## B4Co3Ni5 in Amm2, no. 38, external pressure of 6 GPa
PBE results
electronic DOS in a window of about ±0.4 eV centered on the Fermi energy: 0.896 states/eV per atom
electron spin polarization in an energy window around EF: -18.54 %
maximum atom-resolved spin moment: 0.595 μB

## MoReS3Se in Pm, no. 6, (001) biaxial strain, ε = +2%
PBE+D3(BJ) results
average volume per atom: 18.1 Å^3/atom

## TiMo2Ni9 in R3m, +1% uniaxial strain along [0001]
PBEsol results
cell parameter a: 5.004 Å
cell parameter along the c axis: 19.06 Å
mass density: 9.257 g/cm³
average nearest-neighbor distance: 2.483 Å
shortest Ni–neighbor distance in the first coordination shell: 2.452 Å
maximum first-shell bond length around nickel: 2.655 Å

## F5InMn in Cmcm, no. 63
PBE+U results
cell parameter a: 4.028 Å
b lattice parameter: 10.72 Å
cell parameter along the c axis: 10.32 Å

## LaLuMgO4 in I4mm, no. 107
r²SCAN results
average volume per atom: 12.5 Å^3/atom

## CoHSe2 in Cmcm, no. 63, cell parameters taken from HFeSe2
PBEsol results
electronic DOS in a window of about ±0.2 eV centered on the Fermi energy: 0.379 states/eV per atom

## chalcopyrite silver indium sulfide in I-42d, no. 122
LDA results
average volume per atom: 23.3 Å^3/atom
measured: volume = 24.16 Å³/atom (diffraction)

## BaO6SrZr2 in Cmcm, no. 63
MACE-MPA-0 (machine-learned potential) results
average volume per atom: 14.9 Å^3/atom